First-principles data

formula; space group; case; functional; remark; V/N [Å^3/atom]; measured
PdAuSn6Bi2; P2; +2.4% biaxial strain in the (100) plane; GGA-PBEsol; -; 25.8; -
ordered W0.5Mo0.5N; P3m1; biaxially strained by +2% in the (0001) plane; PET-OMat-S (machine-learned potential); -; 10.5; -
GeSi5N8; I-4; -; PET-OMAD-S+D3(BJ) (machine-learned potential); -; 9.7; -
Zn3Mn; Pm-3m; -; GGA-PBE; not the ground state; 13.9; volume = 14.38 Å³/atom (diffraction)
Ge; P43212; -1.2% uniaxial strain along [110]; CHGNet 0.3.0 (machine-learned potential); doubtful: it relaxed to a cell whose proportions differ from the given one's by over 8%; 20.9; unstrained Ge (P43212): volume = 20.45 Å³/atom (diffraction)
CsCl-type InPd; -; -; revPBE; -; 18.4; -
PbTiO3; Amm2; -; GGA-PBE; -; 13.0; PbTiO3 (P4mm): volume = 12.68 Å³/atom (298 K, diffraction)
Nb2WMo; Pmm2; at 16 GPa; PET-MAD-S 1.6 (machine-learned potential); -; 15.5; -
Cr2FeS2Se2; C2/m; biaxially strained by +0.8% in the (001) plane; GGA-PBE; -; 17.6; -
ordered W0.5Mo0.5S2; P-6m2; biaxially strained by +4.5% in the (0001) plane; PBE+D3(BJ); -; 18.7; -
β-molybdenum disilicide; -; -; GGA-PBE; -; 13.5; MoSi2 (I4/mmm): volume = 13.42 Å³/atom (diffraction)
NbFeSe4; P-6m2; biaxially strained by -1.2% in the (0001) plane; rev-vdW-DF2; -; 19.9; -
cubic gallium antimonide; -; -; vdW-DF2; -; 33.8; -
Mo3IrCuAl3; P3m1; -; PET-MAD-S 1.6 (machine-learned potential); -; 15.6; -
NbW3S4Te4; P3m1; -; r2SCAN+D3(BJ); -; 21.6; -
SnSi6; R3m; -; GFN1-xTB (tight binding); -; 23.3; -
HfNbC2; P4/mmm; -; GGA-PBE; -; 11.9; -
HfSiCN; R3m; -; GGA-PBEsol; -; 9.9; -
MgZn3Se4; Cm; -; vdW-DF2; -; 26.6; -
GaIn2P2As; P3m1; -; GFN1-xTB (tight binding); -; 25.2; -
ZnCaGeSb2; P-6m2; -; DFT-LDA; -; 27.1; -
WReS4; P-6m2; -; rev-vdW-DF2; -; 17.7; -
rock-salt silver chloride; -; initially in the B1 phase; PET-OMAD-S+D3(BJ) (machine-learned potential); -; 19.3; volume = 21.33 Å³/atom (diffraction)
ordered W0.4Mo0.6; Fmmm; -; GGA-PBEsol; -; 15.5; -
InGa2P2As; Imm2; -; PET-MAD-S 1.6 (machine-learned potential); -; 22.7; -
ordered Ta0.5Nb0.5VN2; Pmm2; biaxially strained by +1% in the (001) plane; PET-OMat-S (machine-learned potential); -; 10.0; -
ordered PdNiSi0.5Ge1.5; Pm; biaxially strained by +1.2% in the (001) plane; GGA-PBE; -; 15.0; -
InAgPCl; P3m1; biaxially strained by +1.5% in the (10-10) plane; revPBE; -; 29.1; -
zinc-blende ZnTe; -; biaxially strained by -1% in the (001) plane; LAK; -; 29.9; unstrained ZnTe (F-43m): volume = 28.22 Å³/atom (diffraction)
Pb3Ge13; P3m1; at 1 GPa; PET-OMat-S (machine-learned potential); -; 26.9; -
Cu3Ni; Cmmm; under 6 GPa pressure; EAM (force field); -; 11.3; -
α-Sr2CrO4; I4/mmm; -; GGA-PBEsol; -; 12.6; Sr2CrO4 (Pna21): volume = 14.80 Å³/atom (diffraction)